First-principles data

Within RPBE, RbY(TeO3)2 (space group Pnma) is found to have an a of 14.693 Å, a unit-cell parameter b of 6.137 Å and a c lattice constant of 9.441 Å. As measured, RbY(TeO3)2 (Pnma) has a = 13.728, b = 6.041, c = 8.632 Å (298 K, diffraction, on the paper's own axes).
fluorite uranium(IV) oxide was studied in r2SCAN+D3, where its a equals 5.455 Å. Experimentally, it has a = 5.469 Å (fluorite type).
Within r2SCAN, ilmenite-type magnesium metasilicate is found to have an a of 4.729 Å and a c lattice constant of 13.536 Å. In experiments on it, a = 4.72, c = 13.52 Å (ilmenite).
phenacite-type lithium tungsten oxide was studied in LAK, where its a equals 14.343 Å and its c lattice constant equals 9.558 Å. As measured, it has a = 14.361, c = 9.602 Å (phenakite type, single crystal, X-ray diffraction).
fcc calcium was studied in OFR2, where its a equals 5.501 Å. In experiments on it, a = 5.58 Å.
Within BEEF-vdW, Bi12TiO20 (space group I23) is found to have an a of 10.413 Å. In the lab, it shows a = 10.188 Å (X-ray diffraction).
Within PBEsol, Tl2TeI6 (space group P2_1/c) is found to have an a of 7.602 Å, a unit-cell parameter b of 8.379 Å, a c lattice constant of 13.304 Å and an angle β between lattice vectors a and c of 124.12 °. In experiments on it, a = 7.765, b = 8.174, c = 13.756 Å (X-ray powder diffraction, on the paper's own axes).
Within AM05, tetragonal CsAuBr3 perovskite is found to have an a of 7.801 Å and a c lattice constant of 11.643 Å. Experiment gives it a = 7.759, c = 11.308 Å (tetragonal distorted perovskite, powder X-ray diffraction).
Within HSEsol, samarium niobate (SmNbO4) (space group C2/c) is found to have an a of 7.067 Å, a unit-cell parameter b of 11.056 Å, a c lattice constant of 5.075 Å and an angle β between lattice vectors a and c of 130.79 °. As measured, it has b = 11.18 Å (powder XRD, on the paper's own axes).
CsMnBr3 (space group P63/mmc) was studied in revTPSS, where its a equals 7.740 Å and its c lattice constant equals 6.449 Å. Experiment gives it a = 7.618 Å (CsNiCl3 type).
Within HSEsol, chromous chloride (CrCl2) (space group Pnnm) is found to have an a of 6.009 Å, a unit-cell parameter b of 6.642 Å and a c lattice constant of 3.428 Å. Experimentally, CrCl2 (Pnnm) has a = 6.624, b = 5.974, c = 3.488 Å (X-ray powder diffraction, on the paper's own axes).
Within r2SCAN+U, wolframite-type manganese molybdate is found to have an a of 4.803 Å, a unit-cell parameter b of 5.765 Å, a c lattice constant of 4.958 Å and an angle β between lattice vectors a and c of 90.62 °.